Computed values

Measurements on Ag3Sn (Pmmn) find a = 4.78, b = 5.968, c = 5.184 Å (diffraction, on the paper's own axes). r2SCAN gives Ag₃Sn [Pmmn, No. 59] (D0a, setting with a > c > b) an a-axis lattice constant of 6.041 Å, a b-axis length of 4.814 Å and a c-axis lattice parameter of 5.190 Å. r2SCAN+rVV10 gives Pca2₁ HfO₂ with Sc on 6.25% and P on 6.25% of the cation sites (fully relaxed, single Hf₂₈Sc₂P₂O₆₄ SQS) (remark: not checked against measurements) a unit-cell parameter a of 5.267 Å, a b-axis length of 5.001 Å and a c-axis lattice parameter of 5.042 Å. r2SCAN predicts that Sr-Ge co-doped h-BN-like AlN (12.5% Sr, 12.5% Ge of cation sites), constrained to be planar (fully relaxed, single Al₃₆Sr₆Ge₆N₄₈ SQS) (remark: not checked against measurements) has a unit-cell parameter a of 3.416 Å and a c-axis lattice parameter of 4.369 Å. PBEsol predicts that perovskite (BaTiO₃)_8 containing 6 Ba-site Ca and 6 Ti-site Zr (stress-free SQS, single configuration, sp. gr. Cc, pseudocubic c ≥ b ≥ a) (remark: not checked against measurements) has a cell parameter a of 3.995 Å, a cell length b of 3.995 Å, a c-axis lattice constant of 4.029 Å and a volume per formula unit of 64.30 Å3. r2SCAN+rVV10 gives rock-salt AlN co-doped with 8.33 at.% In and 8.33 at.% Y (cation basis) (fully relaxed, single Al₄₀In₄Y₄N₄₈ SQS) (remark: not checked against measurements) a unit-cell parameter a of 4.193 Å. r2SCAN+rVV10 predicts that Be-Hf co-doped h-BN-like GaN (16.7% Be, 16.7% Hf of cation sites), constrained to be planar (fully relaxed, single Ga₃₂Be₈Hf₈N₄₈ SQS) (remark: not checked against measurements) has a unit-cell parameter a of 3.297 Å and a c-axis lattice parameter of 4.739 Å. LDA gives anatase TiO₂ co-doped with 1 Er on Ti and 1 F on O sites per 16 formula units (stress-free Pmm2 phase, lowest-energy configuration sampled, parent anatase axes ordered a ≤ b) (remark: not checked against measurements) a cell parameter a of 3.747 Å, a cell length b of 3.765 Å, a c-axis lattice constant of 9.669 Å and a volume per formula unit of 34.11 Å3. LDA predicts that La-doped wurtzite Zn₀.₆₇Mg₀.₃₃O with La on 4.17% of cation sites and charge-compensating vacancies on 2.08% of cation sites (fully relaxed, single Zn₂₉Mg₁₆La₂O₄₈ SQS) (remark: not checked against measurements) has a unit-cell parameter a of 3.248 Å and a c-axis lattice parameter of 5.076 Å. r2SCAN+rVV10 gives Li-Ta co-doped h-BN-like GaN (16.7% Li, 16.7% Ta of cation sites), constrained to be planar (fully relaxed, single Ga₃₂Li₈Ta₈N₄₈ SQS) (remark: not checked against measurements) a unit-cell parameter a of 3.383 Å and a c-axis lattice parameter of 4.570 Å. r2SCAN+rVV10 predicts that Ca-Si co-doped h-BN-like GaN (16.7% Ca, 16.7% Si of cation sites), constrained to be planar (film constrained in plane to the (0001) net of the wurtzite phase, equibiaxial strain -2%, alloy modeled by one Ga₃₂Ca₈Si₈N₄₈ SQS) (remark: not checked against measurements) has a unit-cell parameter a of 3.169 Å and a c-axis lattice parameter of 5.770 Å. PBEsol gives Mg-Si co-doped h-BN-like Al₀.₆₇Sc₀.₃₃N (2.08% Mg, 2.08% Si of cation sites), constrained to be planar (fully relaxed, single Al₃₀Sc₁₆SiMgN₄₈ SQS) (remark: not checked against measurements) a unit-cell parameter a of 3.439 Å and a c-axis lattice parameter of 4.262 Å. r2SCAN predicts that Ca-Ti co-doped h-BN-like GaN (16.7% Ca, 16.7% Ti of cation sites), constrained to be planar (film constrained in plane to the (0001) net of the wurtzite phase, equibiaxial strain +2%, alloy modeled by one Ga₃₂Ca₈Ti₈N₄₈ SQS) (remark: not checked against measurements) has a unit-cell parameter a of 3.373 Å and a c-axis lattice parameter of 4.786 Å. PBEsol predicts that N,H-codoped polar orthorhombic ZrO₂ (Pca2_1) with N on 1.56% and H on 1.56% of the anion sites (relaxed lattice, Zr₃₂O₆₂NH simulation cell) (remark: not checked against measurements) has a unit-cell parameter a of 5.252 Å, a b-axis length of 5.051 Å and a c-axis lattice parameter of 5.077 Å. r2SCAN predicts that h-BN-like AlN with 8.33% Y substitution on the cation sublattice, layers constrained to be planar (film constrained in plane to the (0001) net of the wurtzite phase, equibiaxial strain +2%, alloy modeled by one Al₄₄Y₄N₄₈ SQS) (remark: not checked against measurements) has a unit-cell parameter a of 3.234 Å and a c-axis lattice parameter of 4.420 Å. PBEsol predicts that a (111)-oriented rock-salt MgO/ZnO superlattice (space group R3̄m, 3 then 1 cation planes repeated, stress-free, pseudocubic axes c ≥ b ≥ a) (remark: not checked against measurements) has a cell parameter a of 4.225 Å, a cell length b of 4.225 Å, a c-axis lattice constant of 4.225 Å, a volume per formula unit of 18.86 Å3 and a maximum lattice angle deviation from 90° of 0.1 deg. LDA gives layered hexagonal (held flat) ZnO with S on 2.08% of the anion sites (relaxed lattice, Zn₄₈O₄₇S simulation cell) (remark: not checked against measurements) a unit-cell parameter a of 3.380 Å and a c-axis lattice parameter of 4.455 Å. LDA predicts that layered hexagonal (held flat) AlN with Mg on 16.7% of the cation sites and Ti on 16.7% of the cation sites (clamped to the wurtzite phase's (0001) plane at +2% biaxial strain, one quasi-random Al32Mg8Ti8N48 cell) (remark: not checked against measurements) has a unit-cell parameter a of 3.232 Å and a c-axis lattice parameter of 4.268 Å. PBEsol predicts that h-BN-like ZnO with 25% Cd substitution on the cation sublattice, layers constrained to be planar (film constrained in plane to the (0001) net of the wurtzite phase, equibiaxial strain 0%, alloy modeled by one Zn₃₆Cd₁₂O₄₈ SQS) (remark: not checked against measurements) has a unit-cell parameter a of 3.321 Å and a c-axis lattice parameter of 5.084 Å. LDA gives polar orthorhombic (Pca21) Hf0.5Zr0.5O2 with N on 3.12% of the anion sites and compensating vacancies on 1.56% of the O sites ((111) film at 0% biaxial strain, one quasi-random Hf16Zr16O61N2 cell) (remark: not checked against measurements) a unit-cell parameter a of 5.202 Å, a b-axis length of 5.000 Å and a c-axis lattice parameter of 5.032 Å. r2SCAN+rVV10 gives a (111)-oriented rock-salt MgO/ZnO superlattice (space group R3̄m, 1 then 1 cation planes repeated, stress-free, pseudocubic axes c ≥ b ≥ a) (remark: not checked against measurements) a cell parameter a of 4.223 Å, a cell length b of 4.223 Å, a c-axis lattice constant of 4.223 Å, a volume per formula unit of 18.83 Å3 and a maximum lattice angle deviation from 90° of 0.2 deg. In the lab, Mo5Si3 (I4/mcm) shows a = 9.642, c = 4.905 Å (W5Si3 type). RPBE gives Mo₅Si₃ [I4/mcm, No. 140] (structure type: W₅Si₃) an a-axis lattice constant of 9.722 Å and a c-axis lattice parameter of 4.941 Å. r2SCAN+rVV10 predicts that Zn-Si co-doped h-BN-like GaN (8.33% Zn, 8.33% Si of cation sites), constrained to be planar (film constrained in plane to the (0001) net of the wurtzite phase, equibiaxial strain -2%, alloy modeled by one Ga₄₀Zn₄Si₄N₄₈ SQS) (remark: not checked against measurements) has a unit-cell parameter a of 3.099 Å and a c-axis lattice parameter of 5.337 Å. r2SCAN+rVV10 gives h-BN-like BeO with 41.7% Mg substitution on the cation sublattice, layers constrained to be planar (fully relaxed, single Be₂₈Mg₂₀O₄₈ SQS) (remark: not checked against measurements) a unit-cell parameter a of 3.052 Å and a c-axis lattice parameter of 4.399 Å. LDA predicts that perovskite BaZrO3 with 1 Ga for Zr and 1 Ta for Zr in 8 formula units (lowest arrangement found, stress-free, space group P4/m, pseudocubic axes a ≤ b ≤ c) (remark: not checked against measurements) has a cell parameter a of 4.102 Å, a cell length b of 4.102 Å, a c-axis lattice constant of 4.122 Å, a volume per formula unit of 69.35 Å3 and an average cation–anion–cation bond angle between linked octahedra of 174.4 deg. r2SCAN+rVV10 gives rock salt Al0.67Sc0.33N with Ca on 8.33% of the cation sites and Hf on 8.33% of the cation sites (stress-free, one quasi-random Al24Sc16Hf4Ca4N48 cell) (remark: not checked against measurements) a unit-cell parameter a of 4.337 Å.